Simulation summary

* TaMo in P4/nmm, No. 129, SL with (m, n) = (2, 2): DFT (PBEsol) density of states within about 0.4 eV of the Fermi energy 0.615 states/eV per atom, isotropically averaged Drude plasma energy 7.625 eV, ħω_p,ab 7.769 eV, Drude plasma frequency for light polarized along c 7.327 eV, mean ρ$_0$ × λ over crystal directions 7.131 10⁻¹⁶ Ω m², in-plane ρλ product 6.825 10⁻¹⁶ Ω m²
* CoNiGeSi in Pm, 2 + 2 superlattice: SCAN density of states within about 0.4 eV of the Fermi energy 0.417 states/eV per atom
* EuGe$_2$ (europium digermanide) in P6/mmm, No. 191: DFT-LDA (remark: doubtful) density of states within about 0.4 eV of the Fermi energy 1.077 states/eV per atom, spin polarization P close to the Fermi level 62.25 %
* AuCu$_2$ in P$\bar{3}$m1, No. 164: r2SCAN meta-GGA density of states within about 0.4 eV of the Fermi energy 0.282 states/eV per atom
* ZrN (zirconium nitride) in P6$_3$/mmc, No. 194: DFT (PBE) density of states within about 0.4 eV of the Fermi energy 0.299 states/eV per atom
* rocksalt hafnium nitride in Fm$\bar{3}$m, No. 225: rev-vdW-DF2 density of states within about 0.4 eV of the Fermi energy 0.300 states/eV per atom, Voigt–Reuss–Hill shear modulus 166.5 GPa, VRH Young's modulus 417.6 GPa, elastic stiffness constant C$_{11}$ 631.1 GPa, elastic stiffness constant C$_{12}$ 109.0 GPa, elastic stiffness constant C$_{44}$ 122.2 GPa [experiment: shear modulus = 202 GPa (cubic), Young's modulus = 411 GPa (rock salt), C11 = 679 GPa (295 K, neutron scattering), C12 = 119 GPa (rock salt), C44 = 150 GPa (rock salt)]
* Zr$_6$AlSn in Pm$\bar{3}$, No. 200: DFT (PBEsol) density of states within about 0.4 eV of the Fermi energy 1.208 states/eV per atom
* Hf$_2$TiCrN$_4$ in P$\bar{3}$m1, No. 164, SL with (m, n) = (1, 1): DFT-LDA density of states within about 0.4 eV of the Fermi energy 0.451 states/eV per atom, spin polarization P close to the Fermi level 15.21 %, highest spin moment of any atom 2.064 μB
* CuPt-type GaAs$_{0.5}$Sb$_{0.5}$: r2SCAN meta-GGA density of states within about 0.4 eV of the Fermi energy 0.030 states/eV per atom
* LiAg3 in P63/mmc: WC density of states within about 0.4 eV of the Fermi energy 0.288 states/eV per atom
* NbWRe in Cmme, No. 67, SL with (m, n) = (2, 2): r2SCAN meta-GGA density of states within about 0.4 eV of the Fermi energy 0.543 states/eV per atom
* CrFeTe$_2$ in Pmma, No. 51, SL with (m, n) = (1, 1): r2SCAN meta-GGA (remark: not the ground state) density of states within about 0.4 eV of the Fermi energy 0.714 states/eV per atom, spin polarization P close to the Fermi level -30.35 %, highest spin moment of any atom 3.558 μB
* NiPtFe$_2$ in P4/mmm, No. 123, SL with (m, n) = (3, 3): DFT (PBE) (remark: doubtful) density of states within about 0.4 eV of the Fermi energy 0.841 states/eV per atom, spin polarization P close to the Fermi level -51.56 %
* PtNiSi in F$\bar{4}$3m, No. 216: rSCAN density of states within about 0.4 eV of the Fermi energy 0.449 states/eV per atom
* Zr3CN in R3m: r2SCAN meta-GGA density of states within about 0.4 eV of the Fermi energy 0.492 states/eV per atom
* TiPdCdZn in Pmm2, No. 25: DFT (PBEsol) (remark: doubtful: the average over energy may be far from the value at the Fermi level itself, and can even change the other way) density of states within about 0.4 eV of the Fermi energy 0.760 states/eV per atom
* VNbCN in Pm, No. 6: LAK density of states within about 0.4 eV of the Fermi energy 0.600 states/eV per atom
* Pd2GeSi in Pmc21: revPBE density of states within about 0.4 eV of the Fermi energy 0.267 states/eV per atom
* KInOSe in Pmm2, No. 25: PBE+D3 density of states within about 0.4 eV of the Fermi energy 0.139 states/eV per atom
* MgPtHgSi in P6$_3$mc, No. 186: WC (remark: doubtful) density of states within about 0.4 eV of the Fermi energy 0.386 states/eV per atom
* ordered TiMo$_{0.5}$W$_{0.5}$C in P3m1, No. 156, SL with (m, n) = (2, 2): DFT (PBEsol) density of states within about 0.4 eV of the Fermi energy 0.532 states/eV per atom
* L10 CoPt, SL with (m, n) = (1, 1): rSCAN density of states within about 0.4 eV of the Fermi energy 0.884 states/eV per atom, spin polarization P close to the Fermi level -65.26 %, highest spin moment of any atom 2.166 μB [experiment: CoPt (P4/mmm): ordered moment = 1.7 μB (for Co, on a powder)]
* hcp Pd in P63/mmc: DFT (PBE) (remark: doubtful) density of states within about 0.4 eV of the Fermi energy 1.776 states/eV per atom
* EuTl$_2$ in P6$_3$/mmc, No. 194: DFT (PBEsol) (remark: doubtful) density of states within about 0.4 eV of the Fermi energy 1.113 states/eV per atom, spin polarization P close to the Fermi level 73.98 %